Computed values

HSE06 gives 2H-CuInO2 in P63/mmc, no. 194 a calculated E_g of 1.67 eV.
r2SCAN+rVV10 predicts that Li6SiWTe8 in P-42m (+1.6% biaxial strain in the (001) plane) has an average volume per atom of 34.5 Å³/atom.
PET-OMat-S (machine-learned potential) gives LaMg2Ge2 (lanthanum magnesium germanide) in P-3m1, no. 164 a lowest ω_opt(Γ) (< 0 if imaginary) of 105.2 cm^-1.
SevenNet-0 (machine-learned potential) predicts that Pb2SnHfO6 in R3m has an average volume per atom of 14.4 Å³/atom.
GGA-PBEsol gives a 2D sheet of GeS (in-plane ε_xx = ε_yy = -0.5%) a calculated smallest direct gap of 1.826 eV.
GGA-PBEsol predicts that ZnGeN2 in R3m, no. 160 (-1.6% (0001) biaxial strain) has a lowest ω_opt(Γ) (< 0 if imaginary) of 116.8 cm^-1.
When unstrained MoGe2 (Pnma) is measured, the volume is 15.65 Å³/atom (diffraction). PW91 gives tetragonal MoGe2 (+1% (001) biaxial strain) an average volume per atom of 15.8 Å³/atom.
HSE06@PBE gives SnSiO4 in R-3m (at 8 GPa) a calculated E_g of 5.31 eV.